Calculated properties

formula  symmetry  system  functional  remark  result  measured
orthorhombic LiLaSn2  Cmcm  Lu-on-La substitution, dopant: Lu, 12.5%  vdW-DF-cx  -  mean density of states in a window of roughly ±0.4 eV centred on EF 0.314 states/eV per atom  -
tetragonal Zr5BN4  I4/m  Hf-on-Zr substitution (next to 1 B and 5 N), on 1 of 15 sublattice sites  DFT (r2SCAN)  -  ΔE_sub 0.01 eV  -
3R-CuInO2  -  Y-on-In substitution, on 1 of 7 sublattice sites  DFT-PBEsol  -  unit cell dimension a 3.339 Å; c-axis length 17.22 Å; average distance from the dopant site to its 6 nearest neighbors 2.258 Å; change in cell volume per atom 1.601 %  -
orthorhombic BaZn2O3  Immm  In-on-Zn substitution, dopant: In, 10%  hybrid DFT (HSE06)  -  computed maximum bandgap in the neighbourhood of the Fermi energy 2.666 eV; computed HOMO-LUMO gap 0.000 eV  -
IrO2  P42/mnm  Cd substituting for Ir, 1 in 8  DFT (r2SCAN)  -  ΔE_sub 0.95 eV  -
HfZr2TiS8  P3m1  In substituting for Ti, 1 in 4  HSE06+D3(BJ)  -  computed maximum bandgap in the neighbourhood of the Fermi energy 1.091 eV; computed HOMO-LUMO gap 0.000 eV  -
cubic MgS2  Pa-3  -  DFT (r2SCAN)  -  E_form -1.13 eV/atom  -
rhombohedral TiCuAl5  R3m  -  HSEsol  -  mean density of states in a window of roughly ±0.4 eV centred on EF 0.473 states/eV per atom  -
orthorhombic B4AlSb2PAs2  Imm2  -  hybrid DFT (HSE06)  -  computed band gap 1.24 eV  -
rhombohedral Sr2ScRuO6  R-3  -  SOGGA  not the ground state; doubtful: the moment doesn't fit the electron count, so bands are partly filled on this k-mesh  largest local magnetic moment (spin contribution) 1.849 μB  Sr2ScRuO6 (P21/c): ordered moment = 1.97 μB (for Ru, 3 K, neutron powder diffraction)
tetragonal ScHf2NbO8  I-4  neutral Hf monovacancy (4-fold site), vs. pure elements, 24 atoms/cell  DFT-PBEsol  -  formation enthalpy 16.39 eV  -
tetragonal La2Rh2Bi(100)  P4/mbm  7.7-Å-thick slab  DFT-PBEsol  doubtful  mean density of states in a window of roughly ±0.2 eV centred on EF 0.419 states/eV per atom  -